| compound | symmetry | functional | result | expt. |
|---|---|---|---|---|
| Ra2IF3 | P-3m1 | HSE06 hybrid DFT | calculated least direct gap 5.55 eV | - |
| thorianite (ThO₂) | - | HSE06 hybrid DFT | calculated least direct gap 6.23 eV; density 10.09 g/cm³; energy above competing phases -356 meV/atom | band gap 5.75 eV, density 10 g/cm³ (face-centered cubic, 298 K, x-ray) |
| RaIF | P4/nmm, No. 129 | HSE06 hybrid DFT | calculated least direct gap 5.24 eV | - |
| TlReO₄ | I4₁/a, No. 88 | HSE06 hybrid DFT | calculated least direct gap 3.82 eV; calculated band gap with spin-orbit coupling 3.68 eV | - |
| SbPS₄ | C2, No. 5 | HSE06 hybrid DFT | calculated least direct gap 2.39 eV | - |
| ZnBe₃Te₄ | P4̄m2, No. 115 | HSE06 hybrid DFT | calculated least direct gap 2.65 eV | - |
| AlSiF₇ | Imma, No. 74 | HSE06 hybrid DFT | calculated least direct gap 10.05 eV | - |
| NaP | P2₁2₁2₁, No. 19 | HSE06 hybrid DFT | calculated least direct gap 1.59 eV | - |
| Os₄GeSi₃ | R3, No. 146 | HSE06 hybrid DFT | calculated least direct gap 1.14 eV | - |
| Hg₃Ga₂S₂Br₄ | Pnnm, No. 58 | HSE06 hybrid DFT | calculated least direct gap 2.94 eV | - |
| Lu₂Te₃ | Fddd, No. 70 | HSE06 hybrid DFT | calculated least direct gap 1.10 eV; calculated band gap with spin-orbit coupling 0.74 eV | - |
| CuAlCl₄ | P4̄2c, No. 112 | HSE06 hybrid DFT | calculated least direct gap 4.63 eV | optical gap 4.39 eV (powder, diffuse reflectance) |